rVV10 predicts that a neutral vacancy on the Ge sublattice (next to 1 S and 2 Se) in ordered GeS0.5Te0.25Se0.25 (Pm) (32-atom cell) has a mean outward NN displacement Δr around the defect of 0.337 Å and a largest host-atom relaxation distance of 0.641 Å.
PET-OMat-S (machine-learned potential) gives the (100) surface of Cs2SnBrCl5 (I4mm) (7.4 Å film) a surface energy per unit area of 0.06 J/m².
DFT (PBE) predicts that a B-on-Si substitution (site 2 of 5) in ordered Si2.5Ge1.5C (Cm) (1 in 15) has an electronic density of states near the Fermi level (within about 0.4 eV) of 0.190 states/eV per atom.
HSE06@PBE gives a neutral W-on-Mo antisite in ordered W0.5Mo0.5S1.5Se0.5 (P3m1) (24-atom cell) a calculated maximum bandgap in the neighbourhood of the Fermi energy of 1.263 eV and a calculated highest occupied to lowest unoccupied eigenvalue gap of 1.263 eV.
DFT (PBEsol) predicts that P substituting for C in LaB2C2 (P4/mbm) (12.5% P) has an a of 5.506 Å, a lattice constant c of 3.940 Å, an average nearest-neighbor distance at the 3-coordinate dopant site of 1.862 Å and a relative change in mean atomic volume of 5.408 %.
PET-MAD-S 1.6 (machine-learned potential) predicts that WTiTe8(100) (P422) (12.9 Å film) has a surface energy per unit area of 0.04 J/m².
r²SCAN+rVV10 predicts that the (111) surface of Co (Fd-3m) (13.2 Å film) has a calculated band gap of 0.00 eV. In the lab, bulk Co (P63/mmc) shows a band gap of 0 eV (a metal, no gap).
DFT (r2SCAN) predicts that ordered GaP0.4As0.6(100) (Imm2) (5.9 Å film) has an average nearest-neighbor distance of 2.379 Å, a film thickness measured between the outermost atomic centers of 4.516 Å and a minimum atomic pair distance r_min of 2.321 Å.
DFT (PBEsol) predicts that ordered Ge0.5Sn0.5SiHfN4 (Pm) (remark: doubtful) has a hole conductivity effective mass (directional harmonic mean) of 1.584 mₑ.
DFT (LDA) gives the (110) surface of MgZnO2 (P4/mmm) (6.4 Å film) an IP of 4.59 eV.
DFT (PBEsol) predicts that a neutral vacancy on the N sublattice (site 3 of 4) in InSc6N7 (R-3m) (42-atom cell) has a calculated maximum bandgap in the neighbourhood of the Fermi energy of 0.445 eV and a calculated highest occupied to lowest unoccupied eigenvalue gap of 0.000 eV.
r²SCAN+rVV10 gives a two-dimensional crystal of 1T-SnSSe (4 layers) a calculated min. direct gap of 1.064 eV.
PBE+D3(BJ) predicts that the (001) surface of CdO (Fm-3m) (11.8 Å film) (remark: doubtful) has a work function of 4.88 eV.
DFT (PBE) predicts that ordered In0.125Ga0.5Al0.375Sb0.5As0.5 (Pm) (remark: doubtful: it includes the strain energy of another functional's geometry) has an E_f of -0.23 eV per atom.
DFT (PBE) gives Co2NiSi6 (I4/mmm) an E_f of -0.46 eV per atom.
PET-MAD-S 1.6 (machine-learned potential) gives Zn substituting for In in Pt5InP (P4/mmm) (1 in 4) an energy of substitution of 0.28 eV.
HSE06@PBE predicts that a two-dimensional crystal of BiSb3S3Te3 (Cm) (2 layers) has a calculated band gap of 0.70 eV.
DFT (PBEsol) gives Zn2KBO3Cl2 (R32) an a of 4.962 Å and a lattice constant c of 25.93 Å. Experimentally, Zn2KBO3Cl2 (R32) has a = 4.962, c = 26.386 Å (293 K, X-ray diffraction).
AM05 predicts that a Sn-on-Zr substitution in TaZr2C2N (I4/mmm) (1 in 10) has an electronic density of states near the Fermi level (within about 0.4 eV) of 0.283 states/eV per atom.
DFT (r2SCAN) gives vacancy-ordered double perovskite cesium hexabromostannate(111) (12.5 Å film) an average nearest-neighbor distance of 2.893 Å, a film thickness measured between the outermost atomic centers of 9.385 Å and a minimum atomic pair distance r_min of 2.621 Å.
PBE+D3(BJ) gives a two-dimensional crystal of InTeI (P2_1/c) (1 layer) a hole conductivity effective mass (directional harmonic mean) of 0.790 mₑ.
DFT (PBE) predicts that SnInCuGeO6 (R3) has a volume per atom of 12.0 Å³ per atom.
DFT (PBEsol) predicts that the (010) surface of HfTiS4 (Cmmm) (16.8 Å film) has a surface energy per unit area of 0.31 J/m².
DFT (PBE) gives K2Na2HCl3 (I4/mmm) an electron band mass of 1.34 mₑ.